DFT results

rhodochrosite (manganese carbonate), (0001) plane strained biaxially by -1% by DFT-PBE -> total magnetic moment per atom 0.0 Bohr magnetons per atom
PbHgS2 [P-4m2, #115] by DFT (LDA) (remark: doubtful) -> hole eff. mass (directional harmonic avg.) 0.622 m₀
MgCd2BeS4 [P3m1, #156] by DFT-PBEsol -> hole eff. mass (directional harmonic avg.) 0.501 m₀
AgCuSn [I4/mmm, #139] by DFT-PBEsol -> bulk modulus 100 GPa
ThRh3 [Pm-3m] by DFT-r2SCAN (remark: without LO-TO splitting) -> maximum zone-center phonon frequency (no LO-TO splitting) 172 cm^-1
FeAg [R-3m, #166], (10-10) plane strained biaxially by +0.8% by DFT (LDA) -> total magnetic moment per atom 1.4 Bohr magnetons per atom
Hf3ZrO8 [P-42m], +1% biaxial strain in the (001) plane, other dimensions held by DFT-PBEsol -> strain energy Es 3.863 meV atom⁻¹, ⟨σ∥⟩ (tension positive) 6.086 GPa
InVTe4 [P2/m, #10], (001) plane strained biaxially by +0.75% by PBE+D3(BJ) -> unit-cell parameter a 6.072 angstrom, lattice parameter b 3.684 angstrom, c 7.388 angstrom, mass per unit volume 6.838 g/cc, mean nearest-neighbour (NN) spacing 2.724 angstrom, smallest first-neighbour distance of tellurium 2.658 angstrom
InGe2SbS5, 2D form by HSE06@PBE (remark: doubtful) -> ionisation energy 5.6 eV
W2Nb2S3Se5 [Pm] by optB88-vdW (remark: doubtful: it includes the strain energy of another functional's geometry) -> formation energy -0.8 eV/atom
orthorhombic zinc monoantimonide, +2% uniaxial deformation along [100] by DFT-r2SCAN (remark: without LO-TO splitting) -> maximum zone-center phonon frequency (no LO-TO splitting) 197 cm^-1; vs expt.: unstrained ZnSb (orthorhombic, Pbca): highest zone-centre phonon = 195 cm⁻¹ (single crystal, infrared reflectivity)
In2Ga2AlP5 [C222, #21] by DFT-r2SCAN -> mass per unit volume 4.086 g/cc, mean nearest-neighbour (NN) spacing 2.412 angstrom, unit-cell parameter a 5.624 angstrom, lattice parameter b 28.33 angstrom, c 5.621 angstrom